compound & space group & functional & remark & result & measured \\
\hline
K2CaHg & Pbcm & r2SCAN+rVV10 & - & density 2.61 g/cm³; energy above competing phases 103 meV/atom; cohesive energy 1.40 eV/atom; states at Fermi level 0.75 per eV per atom & - \\
Al2 C2 Ca1 & P$\bar{3}$m1, #164 & GGA-PBEsol & without LO-TO splitting & highest zone-center phonon frequency 593 cm-1 & - \\
Co3 N1 Zn1 & Pm$\bar{3}$m, #221 & r2SCAN meta-GGA & - & net magnetic moment 0.71 μB/atom & - \\
RaF2 & Fm-3m & r2SCAN meta-GGA & - & volume 21.8 Å³/atom & volume 21.52 Å³/atom (diffraction) \\
CuIn3Ir2S8 & Imm2 & r2SCAN meta-GGA & - & electronic permittivity 9.29; lowest optical vibration 19 cm⁻¹; highest vibration at Γ, with the longitudinal shift 393 cm⁻¹; largest principal refractive index 3.13; mean Born charge of In 3.25 e & - \\
Ir4 Sr1 Y1 & F$\bar{4}$3m, #216 & anisotropic Eliashberg theory in PBEsol & - & superconducting temperature by anisotropic Eliashberg theory 11.7 K & - \\
Au2 Cd1 Se4 & P$\bar{4}$, #81 & r2SCAN+rVV10 & - & formation energy -0.18 eV/atom & - \\
S1 Se2 Zr1 & P2$_1$/m, #11 & r2SCAN meta-GGA & - & electronic permittivity 9.10 & - \\
Ca1 Ga1 Mg2 N3 & Cm, #8 & HSE06 hybrid DFT & - & theoretical band gap 2.41 eV & - \\
ordered NaBeAs$_{0.5}$P$_{0.5}$ & Pmmn, #59 & r2SCAN meta-GGA & - & theoretical least direct gap 1.67 eV & - \\
As1 Ba2 Ca2 & C2/m, #12 & r2SCAN meta-GGA & - & net magnetic moment 0.20 μB/atom & - \\
Ga2GeI8 & C2/m & r2SCAN meta-GGA & - & hole mass in the heaviest direction 2.00 mₑ; holes' distance to the next band at their edge 0.53 eV; electrons' least distance to the next band, among the states near their edge 0.21 eV; holes' least distance to the next band, among the states near their edge 0.20 eV; mean mass of the heavier carrier in r2SCAN 1.46 mₑ; ratio of the heavier carrier's mean mass to the lighter one's in r2SCAN 2.56 & - \\
Br5 Cs3 H1 Na1 & P6$_3$/m, #176 & r2SCAN+rVV10 & - & net magnetic moment 0.00 μB/atom & - \\
Y1 Zr2 & P6/mmm, #191 & GGA-PBEsol & - & net magnetic moment 0.00 μB/atom & - \\
CsMnBr3 & P63/mmc & r2SCAN+U+rVV10 & - & net magnetic moment 0.00 μB/atom & - \\
Cd2 Hg1 Pd3 & P4/mmm, #123 & GGA-PBEsol & - & volume 16.6 Å³/atom & - \\
Na1 Sr4 & P6$_3$/mmc, #194 & r2SCAN+rVV10 & - & theoretical band gap 0.00 eV & - \\
TcSi & Pm-3m & GGA-PBE & - & density 8.00 g/cm³; energy above competing phases 94 meV/atom; cohesive energy 6.15 eV/atom; states at Fermi level 0.70 per eV per atom & TcSi (P213): density 7.848 g/cm³ (X-ray) \\
rock-salt zinc oxide & - & r2SCAN meta-GGA & - & density 6.96 g/cm³; energy above competing phases 103 meV/atom; cohesive energy 3.69 eV/atom & density 6.91 g/cm³ (rock salt); ZnO (wurtzite, P63mc): cohesive energy 3.76 eV per atom \\
ThBiSb & I4/mmm & isotropic Eliashberg theory in r2SCAN & - & superconducting temperature by isotropic Eliashberg theory in r2SCAN 0.0 K & - \\
Al1 B6 Mg2 & P6/mmm, #191 & phonons alone in r2SCAN, at 300 K & - & mean free path of electrons at 300 K in r2SCAN 31.3 nm & - \\
Cu1 Ge1 In1 S4 & I$\bar{4}$, #82 & HSE06 hybrid DFT & - & theoretical band gap 2.32 eV & - \\
Na2HgSiTe4 & I-42m & HSE06 hybrid DFT & - & volume 35.6 Å³/atom & - \\
PbI2 & Fd-3m & r2SCAN+rVV10 & - & formation energy -0.73 eV/atom & PbI2 (P-3m1): formation enthalpy -175.48 kJ/mol (298 K) \\
Au2 Ba1 Pb3 & P6/mmm, #191 & a learned potential, which relaxed it where DFT didn't & - & volume, as a learned potential alone relaxes it 28.14 Å³ per atom; formation energy, as a learned potential alone relaxes it -0.255 eV per atom; energy above rivals, as a learned potential alone relaxes it 108 meV per atom & - \\
zirconia & P$\bar{4}$3m, #215 & r2SCAN meta-GGA & without LO-TO splitting & highest zone-center phonon frequency 722 cm-1 & ZrO2 (monoclinic, P21/c): highest zone-centre phonon 753 cm⁻¹ (powder, Raman spectroscopy) \\
C1 Ru3 V1 & Pm$\bar{3}$m, #221 & r2SCAN meta-GGA & - & formation energy 0.06 eV/atom & - \\
Ge2 K2 O7 Pb2 & P$\bar{3}$, #147 & HSE06 hybrid DFT & - & theoretical band gap 4.23 eV & - \\
SrCoSi & P4/nmm & r2SCAN+rVV10 & - & density 4.30 g/cm³; energy above competing phases -4 meV/atom; cohesive energy 4.34 eV/atom; states at Fermi level 0.47 per eV per atom & - \\
Fe1 H6 Zn2 & Fm$\bar{3}$m, #225 & r2SCAN with independent particles and r2SCAN's gap & - & electronic permittivity by independent particles 7.44; spread of the onset of absorption between polarisations 0.00 eV & - \\
Bi1 Br5 Ca4 & Cmmm, #65 & r2SCAN+rVV10 & - & volume 32.9 Å³/atom & - \\
HfSe3 & P21/m & Boltzmann equation in r2SCAN+D4 & - & mean lattice thermal conductivity at 300 K by the Boltzmann equation in r2SCAN 4.36 W/(m K) & - \\